formula; symmetry; case; functional; remark; result; experiment
As₂F₂O₆Zr; P-3m1; using the ZrP₂O₆F₂ cell parameters; r²SCAN+D3(BJ); -; lowest optical phonon at the zone centre (negative if imaginary) -99.65 cm⁻¹; -
Cd₃Hg₂Se₅; R3m; under biaxial strain of -0.5% in the (10-10) plane; DFT-PBEsol; -; lowest optical phonon at the zone centre (negative if imaginary) 17.77 cm⁻¹; -
GeSi; Imm2; under biaxial strain of -0.8% in the (001) plane; PET-OMat-S (machine-learned potential); -; lowest optical phonon at the zone centre (negative if imaginary) 96.40 cm⁻¹; -
CGaMo₂ MAX phase; -; +2% (0001) biaxial strain, out-of-plane dimension fixed; MACE-MPA-0 (machine-learned potential); -; lowest optical phonon at the zone centre (negative if imaginary) 51.76 cm⁻¹; -
As₂B₅Ga₂Sb₅; R3m; -; DFT-PBEsol; -; lowest optical phonon at the zone centre (negative if imaginary) 30.82 cm⁻¹; -
PbCO2Cl; C2/m; -1% biaxial strain in the (010) plane; DFT (r2SCAN); -; "lowest optical phonon at the zone centre (negative if imaginary) 35.60 cm⁻¹; mean electronic relative permittivity 4.279; long-wavelength refractive index (mean over directions) 2.069"; -
CInNSi; P3m1; -; DFT-PBEsol; -; "lowest optical phonon at the zone centre (negative if imaginary) 156.3 cm⁻¹; mean electronic relative permittivity 7.335; mean lattice thermal conductivity at 300 K 117.8 W/(m K); lattice thermal conductivity across the c axis at 300 K 132.0 W/(m K); mean lattice thermal conductivity at 300 K with a single isotope of each element 121.8 W/(m K); long-wavelength refractive index (mean over directions) 2.708"; -
NaPt₂Se₃; R-3m; -; Hartree-Fock; doubtful: it relaxed to a cell whose proportions differ from the given one's by over 8%; lowest optical phonon at the zone centre (negative if imaginary) 21.51 cm⁻¹; -
Ga₂InSeTe₂; Cm; under biaxial strain of +1.5% in the (001) plane; r²SCAN+D3(BJ); -; lowest optical phonon at the zone centre (negative if imaginary) 36.26 cm⁻¹; -
CaCrMnP₂; I-4m2; under biaxial strain of +3% in the (100) plane; DFT-PBEsol; -; lowest optical phonon at the zone centre (negative if imaginary) 174.8 cm⁻¹; -
Br₆CdCsY; P312; -; DFT (LDA); -; lowest optical phonon at the zone centre (negative if imaginary) 20.43 cm⁻¹; -
rutile O₂Sn; P4₂/mnm; under biaxial strain of -0.75% in the (100) plane; DFT-PBEsol; -; lowest optical phonon at the zone centre (negative if imaginary) 99.21 cm⁻¹; -
MAX-phase CGaNb₂; -; +2.4% (10-10) biaxial strain, out-of-plane dimension fixed; DFT (r2SCAN); -; lowest optical phonon at the zone centre (negative if imaginary) 73.86 cm⁻¹; -
YGaSi2; P4/mmm; -; hybrid DFT (HSE06); -; lowest optical phonon at the zone centre (negative if imaginary) -118.0 cm⁻¹; -
GeSn; P3m1; under biaxial strain of -0.75% in the (11-20) plane; GFN1-xTB (tight binding); -; lowest optical phonon at the zone centre (negative if imaginary) 26.12 cm⁻¹; -
BiHfNi; F-43m; -; DFT (r2SCAN); -; lowest optical phonon at the zone centre (negative if imaginary) 134.5 cm⁻¹; -
FeNbSb; F-43m; -; DFT-PBEsol; -; "lowest optical phonon at the zone centre (negative if imaginary) 211.6 cm⁻¹; mean lattice thermal conductivity at 300 K 27.88 W/(m K); mean lattice thermal conductivity at 300 K with a single isotope of each element 28.14 W/(m K)"; thermal conductivity 17 W/(m K) (polycrystal, 295 K)
Cd2Mg2SeTe3; Pmm2; -; DFT (r2SCAN); -; "lowest optical phonon at the zone centre (negative if imaginary) 36.11 cm⁻¹; mean lattice thermal conductivity at 300 K 5.041 W/(m K); mean lattice thermal conductivity at 300 K with a single isotope of each element 5.168 W/(m K)"; -
LaNiSi₂; R-3m; -; MACE-MPA-0 (machine-learned potential); -; lowest optical phonon at the zone centre (negative if imaginary) 132.6 cm⁻¹; -
Al₃Bi₂InP₂; Cmm2; -; PET-MAD-S 1.6 (machine-learned potential); -; "lowest optical phonon at the zone centre (negative if imaginary) 45.95 cm⁻¹; mean lattice thermal conductivity at 300 K 10.57 W/(m K); mean lattice thermal conductivity at 300 K with a single isotope of each element 10.57 W/(m K)"; -
Mg₂SeTe; R-3m; +0.5% strain applied along the [1-100] axis; DFT (r2SCAN); -; "lowest optical phonon at the zone centre (negative if imaginary) 76.07 cm⁻¹; mean lattice thermal conductivity at 300 K 2.417 W/(m K); lattice thermal conductivity across the c axis at 300 K 2.288 W/(m K); lattice thermal conductivity along the c axis at 300 K 2.675 W/(m K); mean lattice thermal conductivity at 300 K with a single isotope of each element 2.444 W/(m K)"; -
CsRb₃Te₂; P-4m2; -; HSEsol; -; lowest optical phonon at the zone centre (negative if imaginary) 43.80 cm⁻¹; -
CuIrNi; P3m1; using the CoNiCu cell parameters; DFT (r2SCAN); -; lowest optical phonon at the zone centre (negative if imaginary) 113.7 cm⁻¹; -
Br₄ClIZr₂; Pm; -; r²SCAN+D3(BJ); -; lowest optical phonon at the zone centre (negative if imaginary) 41.94 cm⁻¹; -
Ca₃S₄Sr; P4/mmm; -; vdW-DF2; -; lowest optical phonon at the zone centre (negative if imaginary) 74.04 cm⁻¹; -
D022 Pd₃Ta; -; -; EAM (force field); -; lowest optical phonon at the zone centre (negative if imaginary) 98.14 cm⁻¹; -
Co₂RuSi₂; I4/mmm; under biaxial strain of +1% in the (001) plane; DFT (r2SCAN); -; lowest optical phonon at the zone centre (negative if imaginary) -66.63 cm⁻¹; -
GaB3As4; P-3m1; -; SevenNet-l3i5 (machine-learned potential); -; lowest optical phonon at the zone centre (negative if imaginary) -62.48 cm⁻¹; -
As₃B₅N₂; Imm2; -; PET-MAD-S 1.6 (machine-learned potential); -; lowest optical phonon at the zone centre (negative if imaginary) 156.8 cm⁻¹; -
Ga2Al5P4As3; R3m; -; PET-MAD-S 1.6 (machine-learned potential); -; lowest optical phonon at the zone centre (negative if imaginary) 44.70 cm⁻¹; -
BaCu₃O₄; Cmmm; +3% (010) biaxial strain, out-of-plane dimension fixed; DFT (r2SCAN); -; lowest optical phonon at the zone centre (negative if imaginary) 90.40 cm⁻¹; -
MoV₂W; Fm-3m; -; hybrid DFT (HSE06); -; lowest optical phonon at the zone centre (negative if imaginary) 197.5 cm⁻¹; -